Computed values

With LDA, we obtain for C4H6O2Se2 (space group P-1) a calculated smallest direct gap of 1.755 eV. Calculations on CuAlSSe (space group I212121) (+3% biaxial strain in the (010) plane) with HSEsol yield a calculated smallest direct gap of 2.442 eV. Calculations on GaTlLi2Se4 (space group No. 121) with HSE yield a calculated smallest direct gap of 1.591 eV and a hole mass (harmonic mean over directions) of 0.423 m_e. Calculations on Be2KF5 (space group No. 5) (+0.5% [001] uniaxial strain) with mTASK yield a calculated smallest direct gap of 12.72 eV. With rev-vdW-DF2, we obtain for Sn3ZrS8 (space group No. 156) a calculated smallest direct gap of 1.425 eV. With r²SCAN, we obtain for GaAlIn8P6Sb4 (space group No. 5) (under +1.5% shear between [100] and [010]) a calculated smallest direct gap of 0.310 eV. Calculations on W3Se2Te4 (space group No. 187) with N12-SX yield a calculated smallest direct gap of 0.683 eV. With HSE06+D3(BJ), we obtain for C6H5FN2 (space group P-1) (at 4.5 GPa) a calculated smallest direct gap of 4.302 eV. Calculations on NaKPH (space group No. 156) (+3% [11-20] uniaxial strain, lateral dimensions fixed) with HSEsol yield a calculated smallest direct gap of 1.950 eV and a hole mass (harmonic mean over directions) of 0.966 m_e. With LDA, we obtain for C20H12Br2N4O4 (space group No. 9) a calculated smallest direct gap of 1.269 eV. With HSE06+D3(BJ), we obtain for C16H30Si2 (space group No. 2) a calculated smallest direct gap of 5.040 eV and a hole mass (harmonic mean over directions) of 3.406 m_e. With HSE03, we obtain for Mo2PbTl2O8 (space group No. 166) a calculated smallest direct gap of 4.105 eV. Calculations on Sc2AsSbO8 (space group Cmmm) with DD-r²SCANH yield a calculated smallest direct gap of 3.779 eV. With HSE06+D3, we obtain for GaS (space group No. 166) (under 1 GPa) a calculated smallest direct gap of 2.668 eV and a hole mass (harmonic mean over directions) of 0.440 m_e. When GaS (3-layer polytype, R-3m) is measured, the band gap is 2.55 eV (film, room-temperature photoluminescence). With HSE, we obtain for CdPb5SeTe5 (space group No. 156) (in the Pb5ZnSeTe5 lattice) a calculated smallest direct gap of 1.379 eV and a hole mass (harmonic mean over directions) of 0.347 m_e. With HSE03, we obtain for Sn3HfS6Se2 (space group No. 156) a calculated smallest direct gap of 1.523 eV. Calculations on C4H8N2O2Se (space group No. 2) with GW (G₀W₀@r²SCAN) yield a calculated smallest direct gap of 5.011 eV. With HSE, we obtain for BiCsTe2 (space group No. 160) a calculated smallest direct gap of 1.837 eV, a shear modulus (Hill average) of 13.84 GPa, a Young's modulus (Hill average) of 35.24 GPa, an elastic constant C11 of 42.53 GPa, an elastic constant C12 of 16.30 GPa and an elastic constant C13 of 16.92 GPa. Calculations on PtCa2O4 (space group No. 65) with DD-PBE0 yield a calculated smallest direct gap of 4.053 eV. With HSE, we obtain for Cu4ZnCdSi2S4Se4 (space group P1) (-0.5% uniaxial strain along [010]) a calculated smallest direct gap of 1.961 eV. Calculations on Li6Pb4TaNbN8 (space group C2) (on the lattice of Li6Ba4TaNbN8) with LC-ωPBE yield a calculated smallest direct gap of 6.709 eV and a median energy of the optical transitions of 10.38 eV. With optPBE-vdW, we obtain for a 2D form of ordered Hf0.8Zr0.2Se2 a calculated smallest direct gap of 1.358 eV. With LDA, we obtain for ordered CaSe0.8Te0.2 (space group No. 87) a calculated smallest direct gap of 2.322 eV. Calculations on Al3GaIn3P7 (space group No. 160) ((0001) biaxial strain, ε = +2%) with HSE yield a calculated smallest direct gap of 1.836 eV, an energy relative to the unstrained cell of 9.215 meV/atom and a mean in-plane stress, positive in tension of 3.253 GPa. Calculations on SiF4 (space group No. 15) with evGW0@PBEsol yield a calculated smallest direct gap of 13.61 eV. With HSE06+D3(BJ), we obtain for AlSBr (space group P21/m) a calculated smallest direct gap of 4.051 eV. Calculations on PbMg5SSe5 (space group No. 146) with vdW-DF3-opt2 yield a calculated smallest direct gap of 2.046 eV. Calculations on Bi2PbS4 (space group No. 166) ((0001) biaxial strain, ε = -1%) with GW (G₀W₀@r²SCAN) yield a calculated smallest direct gap of 1.266 eV. Calculations on AlYGeO5 (space group No. 55) ((010) biaxial strain, ε = +1.5%) with r²SCAN yield a calculated smallest direct gap of 4.678 eV. With GGA-PBEsol, we obtain for 2H-WSe2 (space group P63/mmc) (+1.12% shear strain between [1-100] and [11-20]) a calculated smallest direct gap of 1.477 eV. In experiments on unstrained WSe2 (2H, P63/mmc), the smallest direct gap is 1.71 eV (77 K, A exciton transition energy, exciton binding not added). Calculations on CdZn3Si4As6Sb2 (space group No. 1) with HSE yield a calculated smallest direct gap of 1.347 eV. Calculations on Si2CAs4 (space group Aea2) with HSEsol yield a calculated smallest direct gap of 0.981 eV.